Computed values

Task: estimate the r2SCAN result for Ba$_{2}$InNbO$_{6}$ (space group P4/mmm).
Answer: calculated lowest direct band-gap energy E$_{dir}$ 1.720 eV

Task: estimate the SevenNet-l3i5 (machine-learned potential) result for Zn2SSe (space group P63mc) (remark: without LO-TO splitting).
Answer: highest-frequency Γ mode without LO–TO splitting 304 cm⁻¹

Q: What does LDA give for PtAgCuAl (space group Pmmm) (+1% biaxial strain in the (001) plane)?
A: The average DOS within approximately ±0.2 eV of the Fermi level is 0.373 states/eV per atom, the average v$_{F}$ is 6.878 10⁵ m/s, the strain energy E$_{s}$ is 1.937 meV per atom and the average in-plane stress (tensile positive) is 2.268 GPa.

Q: What does MACE-MPA-0 (machine-learned potential) give for TiVO$_{4}$ (space group Pc) (+1% axial strain in the [001] direction)?
A: The cell volume per atom is 11 A^3/atom.

Q: What does PBE give for GaB$_{2}$P$_{3}$ (space group Cmc2$_{1}$) ((100) plane strained biaxially by +1.2%)?
A: The strain energy E$_{s}$ is 3.989 meV per atom and the average in-plane stress (tensile positive) is 3.696 GPa.

Q: What does HSE06@PBE give for Sb$_{2}$PClI$_{2}$ (space group Pmc2$_{1}$)?
A: The calculated lowest direct band-gap energy E$_{dir}$ is 1.253 eV.

Task: estimate the r2SCAN result for AuAg$_{9}$In$_{2}$ (space group Cmmm) (uniaxial ε_[100] = +1.6%, ε$_{⊥}$ = 0).
Answer: mean NN distance 2.920 angstrom, minimum first-shell coordination distance d$_{min}$ of In 2.919 angstrom and longest center-to-vertex distance in the In coordination polyhedron 3.009 angstrom

Task: estimate the PBEsol result for KLiTa$_{2}$O$_{6}$ (space group C2) ((010) plane strained biaxially by +2%).
Answer: calculated lowest direct band-gap energy E$_{dir}$ 4.306 eV

Task: estimate the LDA result for CoNi3 (space group I4/mmm) (+3% uniaxial strain along [001]).
Answer: total magnetic moment per atom 0.8 μ_B/atom
Measurements on unstrained Co0.25Ni0.75 (alloy, Fm-3m) find a saturation moment per atom of 0.89 μB.

Q: What does PBE+U give for SrCaCo$_{2}$O$_{4}$ (space group I4/mmm)?
A: The total magnetic moment per atom is 0.7 μ_B/atom.

Task: estimate the PBE result for Sn$_{3}$Si$_{4}$Ge$_{7}$ (space group R3m) ((0001) plane strained biaxially by +1%).
Answer: cell volume per atom 26 A^3/atom

Task: estimate the PBEsol result for a 2D sheet of Zr$_{3}$Cl$_{4}$F$_{2}$.
Answer: lattice constant a 5.609 angstrom, mean NN distance 2.392 angstrom, distance between the outermost atomic planes 3.564 angstrom, minimum first-shell coordination distance d$_{min}$ of Cl 2.576 angstrom and longest center-to-vertex distance in the Cl coordination polyhedron 2.582 angstrom

Task: estimate the GFN1-xTB (tight binding) result for ordered Si$_{0.5}$Sn$_{0.5}$ (space group P6$_{3}$mc).
Answer: c$_{44}$ 18.49 GPa, Poisson's ratio (Hill) 0.346, theoretical Vickers hardness (H$_{v}$, empirical model) 3.305 GPa, isotropic aggregate V$_{P}$ 4.575 km/s, polycrystalline shear wave velocity 2.222 km/s and θ$_{D}$ from elastic constants 246.3 K

Task: estimate the PBE result for orthorhombic Hf2SrBaO6 (space group Pmm2, #25) (+3.6% uniaxial strain along [001]).
Answer: uniaxial stress (tension positive) 6.928 GPa

Task: estimate the PBEsol result for CrS$_{2}$ (space group Fd$\bar{3}$m) ((001) plane strained biaxially by -1.5%).
Answer: cell volume per atom 16 A^3/atom

Q: What does mBJ give for TaSbO$_{5}$ (space group Cmmm)?
A: The calculated bandgap energy is 2.1 eV.

Task: estimate the r2SCAN+D3(BJ) result for BaAs$_{2}$ (space group P6/mmm).
Answer: calculated bandgap energy 0.0 eV

Q: What does Tersoff (force field) give for alpha-cristobalite SiO2 (space group P41212) (-2% uniaxial strain along [001])?
A: The strain energy E$_{s}$ is 0.888 meV per atom and the uniaxial stress (tension positive) is -0.908 GPa.

Task: estimate the PBE result for Fe3Co2 (space group C2/m).
Answer: average DOS within approximately ±0.2 eV of the Fermi level 0.645 states/eV per atom, spin polarization near the Fermi level -54.94 % and highest spin magnetic moment among all atomic sites 2.612 μ_B

Q: What does r2SCAN+rVV10 give for CrVS$_{4}$ (space group P$\bar{6}$m2) ((0001) biaxial strain, ε$_{∥}$ = +1.5%, ε$_{⊥}$ = 0) (remark: doubtful: the run may have ended in a false, metastable or unconverged electronic or spin state)?
A: The average DOS within approximately ±0.2 eV of the Fermi level is 0.406 states/eV per atom, the spin polarization near the Fermi level is 37.87 % and the highest spin magnetic moment among all atomic sites is 2.261 μ_B.

Task: estimate the SevenNet-0+D3(BJ) (machine-learned potential) result for Ba$_{2}$ZrTiO$_{6}$ (space group Pmm2).
Answer: cell volume per atom 14 A^3/atom

Task: estimate the LDA result for cubic spinel Ge$_{3}$N$_{4}$ (+1% axial strain in the [110] direction).
Answer: CBM effective mass 0.22 m₀

Q: What does PBEsol give for ordered Sc$_{0.25}$Al$_{0.75}$N (space group P3m1) (under 8 GPa)?
A: The cell volume per atom is 11 A^3/atom.

Task: estimate the SCAN result for Mg$_{3}$As$_{2}$ (space group Pn$\bar{3}$m).
Answer: cell volume per atom 23 A^3/atom
When it is measured, the volume is 22.70 Å³/atom (diffraction).

Q: What does PET-OMat-S (machine-learned potential) give for TaNbV$_{2}$N$_{4}$ (space group Pm) (-1.5% axial strain in the [100] direction)?
A: The strain energy E$_{s}$ is 4.059 meV per atom and the uniaxial stress (tension positive) is -8.682 GPa.

Q: What does PBEsol give for TaPt$_{2}$Se$_{4}$Te$_{2}$ (space group C2/m)?
A: The average DOS within approximately ±0.2 eV of the Fermi level is 0.686 states/eV per atom.

Task: estimate the PBEsol result for Zr$_{3}$Ag (space group Pm$\bar{3}$m) ((001) plane strained biaxially by -0.5%).
Answer: min. optical phonon freq. at Γ (imag. as negative) 106.8 cm⁻¹

Q: What does PET-OMAD-S (machine-learned potential) give for Cu$_{4}$AlGa$_{3}$O$_{8}$ (space group P$\bar{3}$m1) ((0001) biaxial strain, ε$_{∥}$ = +2.4%, ε$_{⊥}$ = 0)?
A: The strain energy E$_{s}$ is 12.09 meV per atom and the average in-plane stress (tensile positive) is 7.160 GPa.

Q: What does PW91 give for SrCaTi$_{2}$O$_{6}$ (space group Cmcm) ((001) plane strained biaxially by -1%)?
A: The hole effective mass (harmonic mean over directions) is 1.598 m₀.

Task: estimate the rigid-ion Morse (force field) result for Ba$_{2}$TiSnO$_{6}$ (space group P4/mmm) (+2.4% axial strain in the [001] direction).
Answer: cell volume per atom 14 A^3/atom

Task: estimate the PBE result for CuGaSTe (space group Pm).
Answer: ΔE$_{f}$ -0.2 eV/atom

Q: What does PBEsol give for Na$_{2}$CaZrO$_{4}$ (space group P1)?
A: The ΔE$_{f}$ is -2.7 eV/atom.